CoPdP (P4/nmm), Ni substituting for Co, 1 in 8 | OFR2 | near-Fermi-level density of states (DOS, window half-width ≈ 0.4 eV) 0.353 states/eV per atom
GaAl₃N₂P₂ (Cm), S_N defect (next to 3 Al and 1 Ga), 1 of 8 replaced | WC (remark: doubtful: it includes the strain energy of another functional's geometry) | ΔE_sub -0.1 eV
(101) scheelite ScVO₄ surface, 13.2 Å slab | HISS | calculated direct band gap 5.001 eV [lab value: bulk ScVO4 (I41/amd): optical gap 3.49 eV (77 K, lowest band of the luminescence excitation spectrum)]
(010) BeZnTe₂ surface (Pmc2₁), 14.3 Å slab | PBEsol | E_vac − E_VBM 5.1 eV